Calculated properties

According to DFT (PBEsol), a sheet of tin diselenide (remark: without LO-TO splitting) has a highest zone-center phonon frequency of 260 cm⁻¹.
At the PET-MAD-S 1.6 (machine-learned potential) level, Sn3GeSi2N8 in Pm (-1% biaxial strain in the (001) plane) shows an energy relative to the unstrained cell of 2.168 meV/atom and a mean in-plane stress, positive in tension of -2.573 GPa.
According to DFT (PBEsol), Cd₅SSe₄ in R3m, #160 has a lattice constant a of 4.269 Å, a lattice constant c of 52.32 Å, a density of 5.490 g/cm³, a mean distance to the nearest neighbour of 2.602 Å, a shortest distance from S to its first shell of neighbours of 2.528 Å and a longest distance from S to its first shell of neighbours of 2.571 Å.
According to DFT (PBEsol), Cd₃S₃Se₂Zn₂ in R3m, #160 (uniaxially strained by -1.5% along [11̄00]) has a lattice constant a of 4.027 Å, a lattice constant c of 50.08 Å, a density of 5.061 g/cm³, a mean distance to the nearest neighbour of 2.420 Å, a shortest distance from Se to its first shell of neighbours of 2.460 Å and a longest distance from Se to its first shell of neighbours of 2.627 Å.
At the rev-vdW-DF2 level, ReSTe in Pm, #6 shows a volume of 22 Å³ per atom. Experimentally, ReSTe (F-43m) has a volume of 21.19 Å³/atom (diffraction).
According to DFT (PBE), C₆Co₈In₃V₁₂ in Fm3̄m, #225 has a largest spin moment on one atom of 0.000 μB.
At the DFT (PBEsol) level, GaAlAs2 in P3m1 (P3m1 order with 33% unlike pairs) shows a volume of 23 Å³ per atom.
At the PET-OMAD-S (machine-learned potential) level, TiNbN2 in I41/amd shows a volume of 10 Å³ per atom.
According to DFT (PBEsol), Ge₄Pd₃Pt in Pm, #6 (ε_biax = -2% in the (001) plane) has a volume of 16 Å³ per atom.
At the PBEsol+D3 level, In4Se3S in P3m1 (remark: doubtful: the gap is so narrow that the bands may be inverted) shows a hole mass (harmonic mean over directions) of 0.105 m_e.
At the DFT (PBEsol) level, LaCuOSe in P4/nmm shows a calculated band gap of 1.5 eV. Experimentally, it has a band gap of 2.82 eV.
At the PET-OMAD-S (machine-learned potential) level, Au4AgIn2Sn in Pmm2 (-2.25% uniaxial strain along [100]) shows an energy relative to the unstrained cell of 0.845 meV/atom and a uniaxial stress, positive in tension of -0.618 GPa.
According to DFT (PBEsol), CdS₂Zn in P4̄m2, #115 has an elastic constant C33 of 92.76 GPa, an elastic constant C44 of 34.30 GPa, a Poisson's ratio (Hill average) of 0.344, a longitudinal speed of sound in a polycrystal of 4.718 km/s, a transverse speed of sound in a polycrystal of 2.302 km/s and an elastic Debye temperature of 275.7 K.
According to DFT (PBE), Sn3Se2Te in P-3m1 (+1.5% biaxial strain in the (0001) plane) has an energy relative to the unstrained cell of 2.782 meV/atom and a mean in-plane stress, positive in tension of 1.009 GPa.
At the PET-MAD-S 1.6 (machine-learned potential) level, AsGa₃PSb in P3m1, #156 (in the In₃PAsSb lattice) shows a shear modulus (Hill average) of 28.32 GPa, a Young's modulus (Hill average) of 61.20 GPa, an elastic constant C11 of 61.53 GPa, an elastic constant C12 of 7.65 GPa, an elastic constant C13 of 2.87 GPa and an elastic constant C33 of 69.10 GPa.
At the EAM (force field) level, Co₄Cu₅Ni in P4/mmm, #123 (remark: doubtful: it relaxed to a cell whose proportions differ from the given one's by over 8%) shows a volume of 12 Å³ per atom.
According to MACE-MPA-0 (machine-learned potential), chromium niobate in Cmmm, #65 has a bulk modulus of 210 GPa. Experiment gives CrNbO4 (alloy, P42/mnm) a bulk modulus of 180 GPa.
According to DFT (PBE), cubic perovskite strontium titanate has a mean electron effective mass of 0.58 electron masses. Measurements on SrTiO3 (Pm-3m) find an electron mass of 1.5 mₑ (a cyclotron mass, at a low temperature, by quantum oscillations, on electron-doped single crystals).
According to PET-MAD-S 1.6 (machine-learned potential), C₂GeSn₃ in P3m1, #156 (remark: doubtful: it includes the strain energy of another functional's geometry) has a formation energy of 0.7 eV per atom.
According to DFT (PBEsol), rock-salt barium selenide (+3.6% axial strain along [111] at fixed cross-section) (remark: without LO-TO splitting) has a highest zone-center phonon frequency of 99 cm⁻¹. In experiments on unstrained BaSe (Fm-3m), the highest zone-centre phonon is 100 cm⁻¹ (infrared reflection TO mode).
At the DFT (PBE) level, Ca₄NbS₈Sb in C2/m, #12 shows a mean distance from the Ca site to its 9 nearest neighbours of 3.279 Å.
According to TPSS, Ge₂Si₂TaTi in F222, #22 has a volume of 15 Å³ per atom.
At the PET-OMat-S+D3(BJ) (machine-learned potential) level, a sheet of HfS₂Se₂Zr (+1% equibiaxial in-plane strain) shows an energy relative to the unstrained cell of 2.107 meV/atom and a mean in-plane stress, positive in tension of 0.845 N/m.
At the PET-OMat-S+D3(BJ) (machine-learned potential) level, a sheet of bismuth telluride (+1% equibiaxial in-plane strain) shows an energy relative to the unstrained cell of 1.225 meV/atom and a mean in-plane stress, positive in tension of 0.591 N/m.